formula  symmetry  system  functional  remark  highest zone-center phonon frequency [cm-1]  experiment
Ag$_2$Ca$_2$F$_2$SeTe  P4mm  -  DFT (r2SCAN)  without LO-TO splitting  294  -
rhombohedral potassium niobate  -  biaxially strained by +2% in the (11-20) plane  r2SCAN+D3(BJ)  without LO-TO splitting  610  unstrained KNbO3 (R3m): highest zone-centre phonon 600 cm⁻¹ (A1(TO) frequency)
Be$_4$HgS$_5$  I-4m2  uniaxially strained by -2% along [110]  DFT-PBEsol  without LO-TO splitting  641  -
CrNaS$_4$Ti  Cm  pressure: 2.5 GPa  DFT (r2SCAN)  without LO-TO splitting  401  -
AgBiPb  P6$_3$mc  same cell size and shape as CdAgBi  hybrid DFT (HSE06)  without LO-TO splitting  140  -
Fe$_8$Mo  I4/mmm  same cell size and shape as MoCr$_8$  DFT-PBEsol  doubtful; without LO-TO splitting  308  -
Mo$_3$S$_4$Se$_2$  P3m1  -  r2SCAN+rVV10  without LO-TO splitting  402  -
ordered Sn$_{0.25}$Ge$_{0.75}$Se$_2$  P-4  -  PET-MAD-S 1.6 (machine-learned potential)  without LO-TO splitting  298  -
BaGePd$_2$  R-3m  -  DFT-PBEsol  without LO-TO splitting  205  -
AsRbSr  P4/nmm  -  PET-OMat-S (machine-learned potential)  without LO-TO splitting  148  -
rhombohedral perovskite lanthanum gallate  -  biaxially strained by +3.6% in the (0001) plane  DFT-PBEsol  without LO-TO splitting  627  -
CGe3Si  Imm2  -  DFT (r2SCAN)  without LO-TO splitting  577  -
HfO$_7$Si$_2$V  C2  pressure: 3 GPa  hybrid DFT (HSE06)  without LO-TO splitting  1208  -
GaInSe$_6$Zn$_3$  R3m  -  MACE-MPA-0 (machine-learned potential)  without LO-TO splitting  244  -
PdTa$_3$  Cmmm  -  DFT (LDA)  without LO-TO splitting  192  -
CdHg$_4$Se$_2$Te$_3$  Imm2  -  DFT (LDA)  without LO-TO splitting  181  -
AsBa$_4$ISe$_2$  P2/m  -  DFT (r2SCAN)  without LO-TO splitting  140  -
AlBiFeLaO$_6$  R3  -  DFT (r2SCAN)  not the ground state; without LO-TO splitting  712  -
LaCu4In  F-43m  +1% biaxial strain in the (001) plane  PET-OMat-S (machine-learned potential)  without LO-TO splitting  209  -
InZr$_3$  Pm-3n  -  DFT-PBEsol  without LO-TO splitting  240  -
Al$_3$InN$_2$Sb$_2$  R3m  -  PET-OMAD-S (machine-learned potential)  without LO-TO splitting  701  -
CdNaRbS$_4$Sn  I-4  -  revPBE0+SOC  without LO-TO splitting  353  -
Na2CaGeCl6  R3  at 2 GPa  DFT-PBEsol  without LO-TO splitting  255  -
rock-salt YN  Fm-3m  +1.5% uniaxial strain along [001]  PET-OMAD-S (machine-learned potential)  without LO-TO splitting  249  -